First-principles data

According to DFT (PBE), Cd₂ZnTe₃ (space group P3m1) (ε_biax = -1.2% in the (0001) plane) has an atomic volume of 33.4 Å3/atom.
At the rev-vdW-DF2 level, PbHfCO (space group P3m1) shows an atomic volume of 18.6 Å3/atom.
According to DFT (r2SCAN), TiTaGe2Si2 (space group F222) has an atomic volume of 15.1 Å3/atom.
At the DFT (r2SCAN) level, TiTaMo4 (space group P2/m) (+1.5% biaxial strain in the (001) plane) shows an atomic volume of 16.3 Å3/atom.
According to PET-OMat-S (machine-learned potential), A15 Mo₃Ir has an atomic volume of 15.5 Å3/atom.
At the MACE-MPA-0+D3(BJ) (machine-learned potential) level, LaSi₂NbO₈ (space group I-4m2) shows an atomic volume of 12.0 Å3/atom.
According to DFT (LDA), Ba₃SrTa₂O₉ (space group P-3m1) has an atomic volume of 14.9 Å3/atom. As measured, Ba3SrTa2O9 (P63/mmc) has a volume of 16.34 Å³/atom (diffraction).
According to DFT (PBEsol), MoMn (space group Cmmm) (+0.5% strain applied along the [100] axis) has an atomic volume of 13.2 Å3/atom.